With r2SCAN, we obtain for Ba2C6F3 [P-3m1, trigonal] a polarization-dependent reflectance difference (633 nm) of 75 points, an average interband ε_2 from 800 to 2500 nm of 0.1, a spectrally averaged (700–1350 nm) volume-normalised absorption of a small nanosphere in water of 32.1 μm² per μm³ and a spectrally averaged (400–700 nm) volume-normalised absorption of a small nanosphere in water of 15.8 μm² per μm³.
With HSE06, we obtain for cesium telluride (Cs2Te3) [Cmc21, orthorhombic] a computed minimum direct band gap of 1.26 eV and a computed band gap with SOC of 1.10 eV.
Calculations on niobium technetium silicide (NbTcSi) [P-62m, hexagonal] (spin-orbit: if heavy) with r2SCAN with the coupling to phonons yield a linear specific heat coefficient γ_el (r2SCAN, incl. any SOC correction) of 11.79 mJ/(mol K²).
With r2SCAN+U, we obtain for cesium copper vanadium oxide (Cs12Cu5V6O24) [C2/m, monoclinic] (remark: the magnetic order is undecided) a largest atomic magnetic moment of 0.71 μB, a volume magnetization μ_0M of 0.01 T and a ferromagnetic stabilization energy relative to the lowest competing magnetic order of 0.0 meV per magnetic atom.
Calculations on ZnIn2GeP4 [I-42m, tetragonal] with r2SCAN yield an enthalpy of formation of -0.3 eV atom⁻¹.
With Boltzmann equation in PET-MAD, on a structure that the potential relaxed and DFT didn't, we obtain for ordered MgSe0.5S0.5 [P3m1, trigonal] (temperature: 300) a direction-averaged lattice thermal conductivity at 300 K from the phonon BTE with a machine-learning interatomic potential of 19.62 W/(m K), a phonon thermal conductivity in the direction of highest conductivity at 300 K from Boltzmann transport calculations with an ML potential of 21.67 W/(m K), a lowest directional lattice thermal conductivity at 300 K from the Boltzmann transport equation with a machine-learning interatomic potential of 15.53 W/(m K), a ratio of largest to smallest principal lattice thermal conductivity at 300 K from the phonon Boltzmann equation with a machine-learnt potential of 1.40, a directionally averaged lattice thermal conductivity κ_L of the isotopically pure crystal at 300 K from the phonon BTE with an ML potential of 21.01 W/(m K) and a mode-averaged relative phonon linewidth ⟨Γ/ω⟩ (MLFF + BTE, 300 K) of 0.71 %.
Calculations on germylrubidium [R3m, rhombohedral] with r2SCAN+rVV10 yield a bulk modulus of 13 GPa.
As measured, LuAl3 (Pm-3m) has a band gap of 0 eV (a metal, no gap). Calculations on L12 LuAl3 [Pm-3m] with r2SCAN yield a computed band gap of 0.0 eV.
With r2SCAN, we obtain for intermetallic CaCu9Zn4 [I4/mcm, tetragonal] an enthalpy of formation of -0.1 eV atom⁻¹.
Calculations on intermetallic Fe5Co2Ni [P4/mmm, tetragonal] with r2SCAN yield a net magnetization of 2.4 Bohr magnetons per atom.
With r2SCAN, we obtain for yttrium copper sulfide (YCu3S3) [R-3, rhombohedral] a bulk modulus of 84 GPa.
With r2SCAN, we obtain for La2Al3O6N [P-421m, tetragonal] an average volume per atom of 14 A^3/atom.
Calculations on the (101) Ag3AsSe4 surface [Pmn21, orthorhombic] with r2SCAN+rVV10 yield a surface energy σ of 0.4 J/m^2.
Calculations on cesium rubidium oxide (Cs2Rb4O) [I4/mmm, tetragonal] with r2SCAN yield a net magnetization of 0.0 Bohr magnetons per atom.
With r2SCAN, we obtain for the (100) surface of ZnBeS2 [Pmn21] a surface energy σ of 0.6 J/m^2.
Experiment gives TiO2 (phase not stated) a formation enthalpy of -939.7 kJ/mol (298.15 K). With HSE06, we obtain for titania [Pbcn, orthorhombic] an enthalpy of formation of -3.2 eV atom⁻¹.
Experimentally, GaP (F-43m) has a thermal conductivity of 77 W/(m K) (300 K, handbook value). With HSE06+D3, we obtain for zinc-blende gallium(III) phosphide (temperature: 300) a HSE06 lattice thermal conductivity κ_lat in the c direction at 300 K from the phonon Boltzmann equation of 127.25 W/(m K).
With r2SCAN, we obtain for copper(II) tantalate [P21/c, monoclinic] a theoretical density of 8.41 g/cc, a formation energy ΔE_cp relative to the most competing phases of 18 meV atom⁻¹ and an energy of cohesion of 6.65 eV atom⁻¹.
With optB86b-vdW, we obtain for potassium gold bismuth bromide (KAuBiBr) [C2/m, monoclinic] an enthalpy of formation of -0.7 eV atom⁻¹.
As measured, RuO2 (P42/mnm) has a volume of 10.46 Å³/atom (diffraction). Calculations on RuO2 [P42/mnm] with r2SCAN yield an average volume per atom of 10 A^3/atom.
Calculations on CsRbHfMoN4 [P213, cubic] (temperature: 300) with r2SCAN yield a κ_L along c at 300 K (r2SCAN-BTE) of 0.83 W/(m K).
With r2SCAN, we obtain for anti-NiAs-type rhodium monoboride a net magnetization of 0.0 Bohr magnetons per atom.
With r2SCAN, we obtain for the (001) sodium cyanamide surface [C2/m, monoclinic] a surface energy σ of 0.4 J/m^2.
With HSE06, we obtain for Cu3GeTa2NbO11 [C2/c, monoclinic] an a-axis lattice thermal conductivity at 300 K (BTE, HSE06) of 2.42 W/(m K), a BTE-calculated LTC along the b axis at 300 K using HSE06 of 2.32 W/(m K), a HSE06 lattice thermal conductivity κ_lat in the c direction at 300 K from the phonon Boltzmann equation of 2.92 W/(m K), a phonon mean free path at 50% cumulative lattice thermal conductivity at 300 K (BTE, HSE06) of 4.9 nm, a direction-averaged LTC in the isotopically pure limit at 300 K (phonon BTE at the HSE06 level) of 2.55 W/(m K) and a τ_4ph⁻¹/τ_tot⁻¹ for heat-carrying phonons at T = 300 K (HSE06, Boltzmann equation) of 18.0 %.
With G0W0 from r2SCAN (with r2SCAN's spin-orbit coupling added), we obtain for zinc silicate-III a computed E_g^dir (G0W0+SOC) of 5.76 eV and a computed E_g,dir − E_g (G0W0+SOC) of 0.00 eV.
Calculations on BiMgCdAlTe2 [Imm2, orthorhombic] with G0W0 from r2SCAN yield a G0W0 Fermi surface complexity factor for holes of 3.4, a single-shot GW effective mass of holes in the lightest direction of 0.20 m_e, a m_h* (G0W0, heaviest direction) of 3.44 m_e, an assured G₀W₀ valence-band complexity factor of 1.5 and an assured hole density-of-states effective mass (G0W0) of 0.39 m_e.
Calculations on AgCdSCl [P4/mmm, tetragonal] with r2SCANh yield a computed band gap of 0.2 eV.
With PBEsol, we obtain for intermetallic InSn4 [P6/mmm, hexagonal] a bulk modulus of 53 GPa.
Calculations on a (101)-oriented surface of Ag6SiO4(SO4) [I41/amd, tetragonal] with r2SCAN+rVV10 yield an ionization potential of 5.9 eV.
Calculations on AlSi4C4N [Pmc21, orthorhombic] with r2SCAN+rVV10 yield an enthalpy of formation of -0.6 eV atom⁻¹.
Measurements on MgBr2·6H2O (C2/m) find a density of 2 g/cm³ (monoclinic). With r2SCAN+rVV10, we obtain for MgBr2·6H2O [C2/m, monoclinic] a theoretical density of 2.18 g/cc, a formation energy ΔE_cp relative to the most competing phases of -1 meV atom⁻¹ and an energy of cohesion of 3.59 eV atom⁻¹.
Calculations on cobalt nickel germanide (Co2NiGe6) [P-3m1, trigonal] with r2SCAN yield an enthalpy of formation of -0.1 eV atom⁻¹.